When 6H-SiC (space group No. 186) (+0.5% biaxial strain in the (10-10) plane) is calculated with PBEsol (remark: without LO-TO splitting), the maximum zone-center phonon frequency (no LO-TO splitting) is 923 cm⁻¹. In the lab, unstrained SiC (3-layer polytype, F-43m) shows a highest zone-centre phonon of 795 cm⁻¹ (Raman).

We ran HSE06 on FeB-type TiSi (space group Pnma) (+1.6% biaxial strain in the (100) plane, other dimensions held) (remark: without LO-TO splitting) and found that its maximum zone-center phonon frequency (no LO-TO splitting) is 447 cm⁻¹.

We ran PBEsol on MgZn3Se2Te2 (space group P3m1) (-2.4% biaxial strain in the (0001) plane) (remark: without LO-TO splitting) and found that its maximum zone-center phonon frequency (no LO-TO splitting) is 316 cm⁻¹.

When ZrFe₂Si₂ (space group No. 139) (on the lattice of GdFe2Si2) is calculated with PBEsol (remark: without LO-TO splitting), the maximum zone-center phonon frequency (no LO-TO splitting) is 407 cm⁻¹.

When vacancy-ordered double perovskite Cs2HfBr6 (space group Fm-3m) (on the lattice of Cs2HfCl6) is calculated with HISS (remark: without LO-TO splitting), the maximum zone-center phonon frequency (no LO-TO splitting) is 214 cm⁻¹.

When In₂AlNAs₂ (space group No. 156) is calculated with HSE06 (remark: without LO-TO splitting), the maximum zone-center phonon frequency (no LO-TO splitting) is 697 cm⁻¹.

When KMgCuSe₂ (space group No. 13) is calculated with r2SCAN (remark: without LO-TO splitting), the maximum zone-center phonon frequency (no LO-TO splitting) is 329 cm⁻¹.

We ran WC on BaVF₆ (space group No. 166) (remark: without LO-TO splitting) and found that its maximum zone-center phonon frequency (no LO-TO splitting) is 621 cm⁻¹.

We ran PET-OMat-S (machine-learned potential) on Cu₂AuIn₂ (space group No. 156) (remark: without LO-TO splitting) and found that its maximum zone-center phonon frequency (no LO-TO splitting) is 193 cm⁻¹.

When RuMo₅Al₂ (space group No. 115) is calculated with SevenNet-0 (machine-learned potential) (remark: without LO-TO splitting), the maximum zone-center phonon frequency (no LO-TO splitting) is 296 cm⁻¹.

We ran EAM (force field) on Ta4AlW5 (space group P4/mmm) (+1% biaxial strain in the (001) plane, other dimensions held) (remark: without LO-TO splitting) and found that its maximum zone-center phonon frequency (no LO-TO splitting) is 259 cm⁻¹.

We ran HSE06 on MgZn₂In₂Se₆ (space group No. 1) (+1% biaxial strain in the (100) plane) (remark: without LO-TO splitting) and found that its maximum zone-center phonon frequency (no LO-TO splitting) is 309 cm⁻¹.